MoZrTaS6, 2D form, lattice fixed to that of MoZrTaSe6; PBE (remark: doubtful); degree of spin polarisation around E_F 13.00 %
rhombohedral PtNi5Al2 (space group R-3m); PET-OMat-S (machine-learned potential); V/N 12 Å³/atom
orthorhombic Nb3MoO8 (space group C222), uniaxially strained by +1.5% along [001], zero transverse strain; PBE; electronic density of states near the Fermi level (within about 0.4 eV) 0.165 states/eV per atom
ScAlN2 (space group R-3m), R-3m order with 38% unlike pairs; PET-OMat-S (machine-learned potential); formation energy per atom -1.5 eV/atom
tetragonal CaPdCoSb2 (space group I-4m2), lattice fixed to that of CaPdCoAs2; optB86b-vdW; net magnetization 0.0 μ_B/atom
Pb2HfTiO6 (space group P4/mmm); r2SCAN+rVV10 (remark: doubtful: the differences between the cells may be largely numerical noise or rounding); harmonic average of the effective mass of holes over crystal directions 0.474 m0
trigonal Mo3CrN4 (space group P-3m1), uniaxial strain ∥ [1-100]: +1.6%; MACE-MPA-0 (machine-learned potential); energy relative to the unstrained structure 3.536 meV per atom; uniaxial stress (+ tensile, − compressive) 7.221 GPa
trigonal ordered BiTe0.5Se0.5 (space group P3m1), -1% (0001) biaxial strain; PBE+D3(BJ) (remark: doubtful: the k-points may have missed a band edge, or a crossing of bands); calculated energy band gap 0.2 eV
trigonal ordered Ga0.5Al0.5As (space group P3m1), +2% (0001) biaxial strain; PBEsol (remark: without LO-TO splitting); highest Γ-point phonon frequency 346 cm-1
Ge3SiO8 (space group P2/m), +1.6% biaxial strain in the (010) plane; GW (G₀W₀@PBE); calculated direct band gap 4.094 eV
Na2O (space group Fm-3m); PET-OMat-S (machine-learned potential); V/N 15 Å³/atom [experimental value: volume 14.25 Å³/atom (diffraction)]
tetragonal PbSrTi2O6 (space group P4/mmm), lattice fixed to that of PbCaTi2O6; HSE06; calculated energy band gap 2.7 eV [experimental value: Pb0.5Sr0.5TiO3 (alloy): optical gap 3.55 eV (film)]
InGaAlP3 (space group P3m1); PET-OMat-S (machine-learned potential) (remark: without LO-TO splitting); highest Γ-point phonon frequency 423 cm-1
orthorhombic PbZrO3 (space group Amm2); PBEsol; calculated direct band gap 2.826 eV
TiWO5 (space group I4mm), at 5 GPa; PBE; a 5.150 Å; lattice parameter c 9.030 Å; ρ_calc 4.323 g/cm³; mean nearest-neighbour distance 1.843 Å; d_min(O–first shell) 1.802 Å; distance from oxygen to the furthest atom in its first coordination sphere 1.881 Å
rhombohedral LiBiO3 (space group R-3c), under an applied pressure of 7.5 GPa; revTPSS; electron effective mass 0.51 m0
rhombohedral ordered Mg0.5Zn0.5O (space group R3m), under an applied pressure of 6 GPa; PBEsol; calculated energy band gap 1.5 eV [experimental value: Mg0.5Zn0.5O (alloy): band gap 4.5 eV (film, metastable solid solution)]
Fe3Co2Ni (space group P4/mmm); PW91; net magnetization 2.0 μ_B/atom
tetragonal PbAl2TiO6 (space group P4/mmm); revPBE; calculated energy band gap 0.5 eV
tetragonal KLaTi2O6 (space group P4/mmm); LDA; electron effective mass 0.58 m0
orthorhombic Li4TiO4 (space group Cmcm), uniaxial strain ∥ [001]: -1%; PBE; energy relative to the unstrained structure 0.417 meV per atom; uniaxial stress (+ tensile, − compressive) -1.274 GPa
trigonal Ga3Sb2As (space group P3m1), -1.5% (0001) biaxial strain; PBEsol; electronic density of states near the Fermi level (within about 0.2 eV) 0.026 states/eV per atom; energy relative to the unstrained structure 5.117 meV per atom; avg. in-plane stress (+ = tension) -2.004 GPa
ordered W0.5Mo0.5Se2, 2D form, isotropic in-plane strain of +3%; PBEsol; ionization potential 5.4 eV
monoclinic Mn3NiF8 (space group P2/m); SevenNet-l3i5 (machine-learned potential); Voigt–Reuss–Hill shear modulus 28.08 GPa; E_VRH 76.12 GPa; polycrystalline Poisson's ratio ν (Hill average) 0.355; longitudinal sound speed in the polycrystalline material 5.637 km s⁻¹; transverse sound velocity v_t of the polycrystalline aggregate 2.671 km s⁻¹; Debye characteristic temperature from elastic data 378.6 K